Simulation summary

crystal, symmetry, system, lab value, functional, remark, result
MgNi₂Cu₃ (0001), R-3m, 12.5 Å thick, -, LDA, doubtful, density of states within about 0.2 eV of the Fermi level 0.722 states/eV per atom
Ir₂Pt, Cmcm, "zinc substituting for platinum, on 1 of 12 sublattice sites", -, HSE06, -, density of states within about 0.4 eV of the Fermi level 0.779 states/eV per atom
Mg₃Zn₈Sn, P3m1, "neutral hydrogen interstitial, simulation box of 36 atoms", -, r2SCAN, -, density of states within about 0.4 eV of the Fermi level 0.262 states/eV per atom
W2Al, P-3m1, "(11-20) surface, 8.9 Å film", -, r2SCAN, -, mean distance to the nearest neighbour 2.618 Å; distance between the film's outermost nuclei 6.810 Å; shortest distance between two atoms 2.568 Å
Zr₃PdZn₈, Cm, "neutral vacancy on the zinc sublattice (site 1 of 4), 36-atom simulation cell, with respect to the elemental phases", -, PBEsol, -, formation energy 0.99 eV
Ti₃NSe (110), Cmcm, 6.1 Å thick, -, r2SCAN, -, surface energy 1.66 J/m²
Pd₆AuSb₂ (010), C2/m, 4.1 Å thick, -, rev-vdW-DF2, -, density of states within about 0.2 eV of the Fermi level 0.581 states/eV per atom
Hf₃RhPd₂Al₃ (10-10), P-62m, 12.4 Å thick, -, r²SCAN+D3(BJ)-ATM, -, work function 3.96 eV
InGa₃ScAlN₆, R3, "neutral vacancy on the nitrogen sublattice (next to 3 Ga and 1 In), simulation box of 24 atoms", -, r2SCAN, -, mean outward shift of the defect site's first shell of neighbours -0.057 Å; largest shift of a host atom 0.324 Å
RuAl₈ (110), I4/mmm, 11.9 Å thick, -, r²SCAN+SOC, -, work function 4.63 eV
VSn2, P6422, "(0001) surface, 7.3 Å film", -, HSEsol, -, density of states within about 0.2 eV of the Fermi level 0.394 states/eV per atom; spin polarisation near the Fermi level -39.33 %; largest spin moment on one atom 2.728 μB
Fe₉Se₄S₄, I4/mmm, -, -, SOGGA, doubtful: it includes the strain energy of another functional's geometry, formation energy -0.34 eV per atom
Cs2HfBr4ClI, I4mm, -, -, r2SCAN, -, density 4.509 g/cm³; mean distance to the nearest neighbour 2.889 Å; lattice constant a 7.856 Å; lattice constant c 11.05 Å; mean distance from Br to its nearest neighbour 2.611 Å; mean distance from Cl to its nearest neighbour 2.422 Å
Sr₂Mg₄SnGe₃, C222, -, -, HSE06, doubtful, density of states within about 0.4 eV of the Fermi level 0.146 states/eV per atom
TiPt₃ (100), I4/mmm, 3.9 Å thick, -, r2SCAN, -, surface energy 2.33 J/m²
GaAl₃AsSb₃ (11-20), P3m1, 8.5 Å thick, -, PBEsol, -, theoretical band gap 1.17 eV
indium digermanate (In₂Ge₂O₇), Fd-3m, "yttrium substituting for indium, on 1 of 8 sublattice sites", undoped In2Ge2O7 (C2/m): band gap = 4.43 eV, DD-r²SCANH, -, theoretical widest gap near the Fermi level 4.290 eV; theoretical gap between filled and empty levels 4.290 eV
cadmium(II) bromide (CdBr₂), R-3m, "2D sheet, thickness of 3 layers", -, LDA, -, theoretical band gap 3.06 eV
Ge₄SSe₃, Cmc2₁, "2D sheet, 1-layer", -, HLE16, -, electron affinity 4.18 eV
LiNbO3-type zinc metatitanate, R3c, "scandium substituting for zinc, on 1 of 8 sublattice sites", undoped ZnTiO3 (R-3): band gap = 3.06 eV, HSE06, -, theoretical widest gap near the Fermi level 4.345 eV; theoretical gap between filled and empty levels 0.000 eV
YScPd (001), Pnma, 16.6 Å thick, -, MS1, doubtful: it includes the strain energy of another functional's geometry, surface energy 1.22 J/m²
L21 TiCu₂Al, -, -, a = 6.024 Å (diffraction), r2SCAN, -, lattice constant a 5.980 Å
CsRbMg₂Bi₂, P4mm, "lithium substituting for magnesium, on 1 of 8 sublattice sites", -, HSE06, doubtful: it includes the strain energy of another functional's geometry, substitution energy 0.58 eV
Pd2Te3, P-3m1, "neutral Te interstitial, 30-atom cell", -, vdW-DF-C09, -, density of states within about 0.4 eV of the Fermi level 0.531 states/eV per atom